First-principles data

According to DFT-PBE, manganese sulfide (MnS) [P4/nmm, No. 129] (at 2 GPa) has a volume per atom of 16.9 A^3/atom. When MnS (F-43m) at ambient pressure is measured, the volume is 21.95 Å³/atom (diffraction).
According to DFT-PBEsol, silver gallium telluride (AgGaTe<sub>2</sub>) [I4/mcm, No. 140] has a volume per atom of 24.9 A^3/atom. When AgGaTe2 (I-42d) is measured, the volume is 29.51 Å³/atom (diffraction).
At the DFT (LDA) level, 8H-ZnS shows a volume per atom of 18.4 A^3/atom. In experiments on it, the volume is 19.71 Å³/atom (8-layer polytype, diffraction).
At the PW91 level, the Li-Mg-Pb compound Li<sub>2</sub>MgPb [P6<sub>3</sub>/mmc, No. 194] shows a volume per atom of 23.4 A^3/atom. In experiments on Li2MgPb (Fm-3m), the volume is 19.49 Å³/atom (diffraction).
According to SevenNet-0 (machine-learned potential), magnesium zinc oxide (MgZn<sub>3</sub>O<sub>4</sub>) [Pmm2, No. 25] (at 10 GPa) has a volume per atom of 11.6 A^3/atom.
At the DFT (LDA) level, CrVO4-type FePO<sub>4</sub> (spins alternating (001) planes) shows a volume per atom of 10.3 A^3/atom. When FePO4 (P3121) is measured, the volume is 13.62 Å³/atom (173 K, diffraction).
At the PET-MAD-S 1.6 (machine-learned potential) level, lead tin titanium oxide (Pb<sub>2</sub>SnTiO<sub>6</sub>) [Pmm2, No. 25] shows a volume per atom of 13.2 A^3/atom.
According to DFT-PBEsol, FeCoP [Pnma] has a volume per atom of 10.5 A^3/atom.
According to SCAN, NiAs-type VS [P6<sub>3</sub>/mmc, No. 194] has a volume per atom of 13.2 A^3/atom. Measurements on it find a volume of 14.21 Å³/atom (diffraction).
At the DFT-PBE level, θ-Al<sub>2</sub>O<sub>3</sub> (+1% uniaxial strain along [001]) shows a volume per atom of 9.7 A^3/atom. As measured, unstrained Al2O3 (C2/m) has a volume of 9.37 Å³/atom (diffraction).
According to MACE-MPA-0 (machine-learned potential), scandium gallium nitride (Sc<sub>3</sub>Ga<sub>2</sub>N<sub>5</sub>) [Immm, No. 71] has a volume per atom of 10.8 A^3/atom.
According to DFT-PBE, titanium niobium vanadium nitride (TiNbVN<sub>3</sub>) [P3m1, No. 156] (+0.8% biaxial strain in the (11-20) plane) has a volume per atom of 9.9 A^3/atom.